Computed values

C₂Ta₃ (Cmcm) by r2SCAN (remark: doubtful: it includes the strain energy of another functional's geometry) -> ΔH_f -0.53 eV per atom
triclinic CaGe₂O₅, at a pressure of 12 GPa by HSE06 (remark: doubtful: two programs disagree under PBEsol) -> smallest first-neighbour distance of germanium 1.719 Å
ordered Ca₂IrNiAl₀.₅Ga₀.₅ (C2) by HSE06 -> calculated energy gap 0.00 eV
C₃Ga₂Mn₅ (R-3m) by PBEsol -> average DOS within approximately ±0.2 eV of the Fermi level 0.618 states/eV per atom, spin polarization near E_F -20.79 %, highest spin magnetic moment among all atomic sites 2.016 μB
CoSi₄Zr₄ (C2/m) by r2SCAN -> average DOS within approximately ±0.2 eV of the Fermi level 0.370 states/eV per atom
AlCoCuMn (F-43m) by OFR2 -> volume per atom 12.0 Å³ per atom
Fe (elemental iron) (Fm-3m), +1% uniaxial deformation along [111] by r2SCAN (remark: doubtful) -> net spin moment 2.85 μ_B/atom [lab value: unstrained Fe (bcc ferrite (α)): saturation moment per atom 2.22 μB]
Ge3Si3C2 (Pmm2), -2.4% uniaxial strain along [001] by r2SCAN -> energy at which optical absorption first reaches 10 per micrometre 2.276 eV, reflectivity R(λ = 589 nm) 34.52 %, n(589 nm) 3.810, extinction coefficient κ (λ = 589 nm) 0.373, n(193 nm) 1.511, extinction coefficient κ (λ = 193 nm) 3.084
AlNi₂Pd₂ (I4/mmm) by PBEsol -> calculated energy gap 0.00 eV
Ag5Au2SnSb (Imm2), on the lattice of In5Au2SnSb by LDA -> average DOS within approximately ±0.2 eV of the Fermi level 0.393 states/eV per atom
BaPtSi (P2₁3) by PBEsol -> average DOS within approximately ±0.4 eV of the Fermi level 0.296 states/eV per atom
Al₂CoTi (P4/mmm) by r2SCAN -> volume per atom 13.6 Å³ per atom
orthorhombic inverse perovskite OSiSr₃, ε_biax = +2.4% in the (001) plane by HSE06 -> calculated lowest direct band-gap energy E_dir 0.870 eV [lab value: unstrained OSiSr3 (Pnma): band gap 0.84 eV (powder, diffuse reflectance)]
As₂CdCu₂Sr (P-3m1) by WC -> average DOS within approximately ±0.2 eV of the Fermi level 0.155 states/eV per atom
CdPt₂Sc (Fm-3m) by PBEsol -> ΔH_f -0.81 eV per atom
B7NP6 (R3m) by r2SCAN -> harmonic average of the effective mass of holes over crystal directions 0.357 m_0